First-principles data

| Formula | Symmetry | System | Theory | Remark | Result | expt. |
|---|---|---|---|---|---|---|
| hexagonal MoN₂ | P6₃/mmc, No. 194 | at 20 GPa | PET-OMat-S+D3(BJ) (machine-learned potential) | - | mean phonon thermal conductivity κph at a temperature of 300 K 186.2 W/mK; basal-plane (⊥ c) lattice thermal conductivity at T = 300 K 184.2 W/mK; c-axis phonon thermal conductivity κph at T = 300 K 190.1 W/mK; lattice thermal conductivity (κxx + κyy + κzz)/3 at 300 K with one isotope per element 316.5 W/mK | - |
| tetragonal Sc₆ZnGeN₈ | P4̄2m, No. 111 | - | PBEsol | - | Voigt–Reuss–Hill shear modulus 43.13 GPa; Hill Young's modulus EH 118.0 GPa; elastic modulus C11 186.4 GPa; elastic modulus C12 130.3 GPa; elastic modulus C13 133.5 GPa | - |
| trigonal SiGe | P3m1, No. 156 | - | HSE06 | - | theoretical energy band gap 1.06 eV | Si0.5Ge0.5 (alloy, amorphous): optical gap 1.43 eV (film, hydrogenated a-Si,Ge:H, about 50 at.% Ge, magnetron sputtered, Tauc plot) |
| tetragonal BaIr₂BAs | I4mm, No. 107 | - | PBEsol | without LO-TO splitting | highest optical phonon frequency at Γ 492 cm-1 | - |
| trigonal ScHfN | P3m1, No. 156 | - | PET-OMAD-S (machine-learned potential) | without LO-TO splitting | highest optical phonon frequency at Γ 530 cm-1 | - |
| rhombohedral LiCu₂Rh₃S₆ | R3̄, No. 148 | - | HSE06 | - | highest phonon frequency at q = 0 for the cell used in the calculation 364.5 cm-1 | - |
| trigonal HfNbV₂N₄ | P3m1, No. 156 | - | LDA | doubtful: the average over energy may be far from the value at the Fermi level itself, and can even change the other way | density of states within about 0.2 eV of the Fermi energy 0.310 states/eV per atom | - |
| tetragonal LaMo₂Ga₂C | P4/mmm, No. 123 | - | vdW-DF3-opt2 | - | density of states within about 0.2 eV of the Fermi energy 0.475 states/eV per atom | - |
| orthorhombic Ta₂O₅ | Cmmm, No. 65 | at 9 GPa | HSE06 | - | theoretical minimum direct band gap 4.389 eV | Ta2O5 (Amm2) at ambient pressure: band gap 4.0 eV (powder, diffuse reflectance) |
| trigonal Mg₂Ga₂S₂Se₃ | P3̄m1, No. 164 | - | PET-OMat-S+D3(BJ) (machine-learned potential) | - | min. optical phonon freq. at Γ (imag. as negative) 33.22 cm-1 | - |
| orthorhombic TaAlSi | Fdd2, No. 43 | - | SOGGA | - | volume per atom 15.1 Å³ per atom | - |
| orthorhombic Ti₂V | Cmcm, No. 63 | - | HSE06 | doubtful: the k-mesh, or the interpolation on it, may be too coarse | density of states within about 0.2 eV of the Fermi energy 0.761 states/eV per atom | - |
| hexagonal Sc₅C₃N | P6₃mc, No. 186 | +3% shear strain between [0001] and [1-100] | r2SCAN | - | min. optical phonon freq. at Γ (imag. as negative) 42.29 cm-1 | - |
| BaSrCa2Bi2O | I4mm | - | BLYP | doubtful | low-frequency dielectric constant 28.4 | - |
| YRu2Cu2C | P4/mmm | - | optPBE-vdW | - | volume per atom 14.8 Å³ per atom | - |
| rhombohedral MgZnSe₂ | R3̄m, No. 166 | - | WC | doubtful: the gap is so narrow that the bands may be inverted | hole eff. mass (directional harmonic avg.) 0.551 m₀ | - |